Calculated properties

At the rev-vdW-DF2 level, a neutral Ir antisite on the In site in ZrIr2In (P4/mmm) (32-atom supercell, elemental reference states) (remark: doubtful: it includes the strain energy of another functional's geometry) shows a formation enthalpy of -1.3 eV. According to DFT (r2SCAN), Ba2LaHfO6 (C2/m) has a lattice parameter a of 10.65 Å, a unit cell dimension b of 6.148 Å and a lattice parameter c of 6.223 Å. According to DFT (LDA), Co2ZrSi2 (I4/mmm) has an average DOS within approximately ±0.4 eV of the Fermi level of 0.596 states/eV per atom. According to DFT (r2SCAN), Rh3Ni (I4/mmm) (remark: doubtful) has a formation energy per atom of 0.0 eV atom⁻¹. According to hybrid DFT (HSE06), S on the O site (site 1 of 2) in orthorhombic perovskite SrHfO3 (Pnma) (1 out of 24) has a calculated max. energy gap near EF of 5.144 eV and a calculated energy separation between the highest filled and lowest empty states of 5.144 eV. Experiment gives SrHfO3 (Pnma) a band gap of 6.1 eV (film, spectroscopic ellipsometry). According to HLE17, a (111) film of NbW (about 7 Å thick, with Ta for the outermost Nb) has a work function φ of 3.9 eV. According to DFT-PBEsol, the (101) surface of Co4Pt3 (I4/mmm) (7.9 Å thick) has a net magnetization of 1.2 μB/atom. According to EAM (force field), the (100) surface of Ta5Pt (C2/m) (14.4 Å thick) has an E_surf of 2.5 J m⁻². According to r²SCAN+rVV10, the (010) surface of Pd5NiGeSi2 (Amm2) (5.6 Å thick) has an average DOS within approximately ±0.2 eV of the Fermi level of 0.317 states/eV per atom. At the rev-vdW-DF2 level, RhZnSb (F-43m) shows an average DOS within approximately ±0.4 eV of the Fermi level of 0.560 states/eV per atom. At the SCAN level, GaAl2P3 (Cmc2_1) (remark: doubtful: it includes the strain energy of another functional's geometry) shows a formation energy per atom of -0.6 eV atom⁻¹. At the vdW-DF3-opt1 level, Sc5Si3 (P6_3/mcm) shows an average DOS within approximately ±0.4 eV of the Fermi level of 0.707 states/eV per atom. According to DFT (LDA), a neutral As antisite on the Al site (site 3 of 5) in InAl7As8 (Pmm2) (32-atom supercell, elemental reference states) (remark: doubtful: it includes the strain energy of another functional's geometry) has a formation enthalpy of 2.2 eV. At the hybrid DFT (HSE06) level, the (11-20) surface of Cd2Zn3S2Te3 (R3m) (4.2 Å thick) shows a conduction band minimum below the vacuum level of 3.0 eV. According to PBE0, Hg on the Cd site in BaCaCdSb2 (Cmc2_1) (1 out of 6) has a calculated max. energy gap near EF of 1.401 eV and a calculated energy separation between the highest filled and lowest empty states of 1.401 eV. According to MACE-MPA-0 (machine-learned potential), the (110) surface of V4Fe5Al (P4/mmm) (4.0 Å thick) has an E_surf of 2.2 J m⁻². At the DFT (r2SCAN) level, Sc on the Y site in Y3Rh9Sn3Si2 (P-62m) (1 out of 6) shows a substitutional energy of 0.2 eV. According to hybrid DFT (HSE06), the (11-20) surface of Mg2LaAu4Zn (R-3m) (4.5 Å thick) has a work function φ of 3.8 eV. According to DFT (r2SCAN), a neutral O interstitial defect in Zr4SnPN2 (P-6m2) (32-atom supercell, elemental reference states) has a formation enthalpy of -2.6 eV. According to DFT (r2SCAN), MnFe6PtNi2 (P4mm) has a lattice parameter a of 2.668 Å and a lattice parameter c of 17.45 Å. According to hybrid DFT (HSE06), Si substituting for In (next to 1 As and 5 Sb) in In7As3Sb4 (C2/m) (1 in 21) (remark: doubtful: the cells may differ in a second way, such as a distortion that only some of them made, so their differences needn't come from the stated change) has an average DOS within approximately ±0.4 eV of the Fermi level of 0.383 states/eV per atom. At the vdW-DF2 level, Ga on the Si site in BaSiP2O8 (C2/m) (1 out of 4) (remark: doubtful: it includes the strain energy of another functional's geometry) shows a substitutional energy of 4.1 eV. According to DFT (r2SCAN), MoAlCu4 (C2) (remark: doubtful: it includes the strain energy of another functional's geometry) has an enthalpy of mixing ΔH_mix from the R32 end members MoAl5 and MoCu5 of -36.94 meV per atom. At the DFT-PBEsol level, the (101) surface of Pu2Pd2In (P4/mbm) (5.2 Å thick) (remark: not the ground state) shows a net magnetization of 2.3 μB/atom. At the r²SCAN+D3(BJ)-ATM level, a 2D sheet of W2ReS3Se3 (Cm) (2L) (remark: doubtful) shows a work function φ of 3.8 eV. According to hybrid DFT (HSE06), the (10-10) surface of Sc3PtGa5 (P-62m) (17.2 Å film) has a calculated E_gap of 0.0 eV. According to PET-MAD-S 1.6 (machine-learned potential), Nb2PdSi2 (P4/mbm) has a lowest zone-centre optic mode frequency (negative when imaginary) of 111.0 1/cm. At the SevenNet-0 (machine-learned potential) level, a neutral O interstitial in Ta10Ga6C (P-31m) (34-atom cell, from the pure elements) shows a formation enthalpy of -3.3 eV. According to hybrid DFT (HSE06), the (100) surface of TiTa2NbC4 (I-4m2) (11.0 Å thick) has a work function φ of 3.5 eV. According to DFT (r2SCAN), the (100) surface of SrRh2Ga2 (I4/mmm) (6.5 Å thick) has an E_surf of 1.4 J m⁻². At the DFT (r2SCAN) level, P on the Se site (site 2 of 2) in Zn4SSe3 (I-42m) (1 out of 12) shows a substitutional energy of 2.2 eV. According to hybrid DFT (HSE06), Al2B4AsP3Sb2 (Cm) has a mean atomic volume of 17 Å³/atom.